Simulation summary

| crystal | symmetry | system | method | remark | cell volume per atom [Å^3/atom] | experiment |
|---|---|---|---|---|---|---|
| tetragonal copper aluminum tin telluride CuAlSnTe4 | I-4 | - | LDA | - | 29.8 | - |
| 3R-CuInO2 | - | uniaxial strain ε = -1.5% along [11-20] | HSE06 | - | 13.6 | unstrained CuInO2 (R-3m): volume 13.60 Å³/atom (diffraction) |
| B19 TiPd | Pmma | - | rev-vdW-DF2 | - | 15.5 | TiPd (Pm-3m): volume 16.08 Å³/atom (diffraction) |
| monoclinic Sr2Pd2Mn2SiGe3 | C2 | - | HSE06 | doubtful | 20.0 | - |
| orthorhombic intermetallic HfAgInSn | Pmmm | - | OFR2 | - | 20.2 | - |
| tetragonal intermetallic YTiHfIr2 | I-4m2 | - | r2SCAN+D3(BJ)-ATM | - | 20.3 | - |
| tetragonal SnSiGe2 | P-4m2 | (001) biaxial strain, ε = -2.25% | PBEsol | - | 23.9 | - |
| cubic thallium cadmium zinc fluoride Tl2CdZnF6 | Fm-3m | - | MS2 | - | 15.5 | - |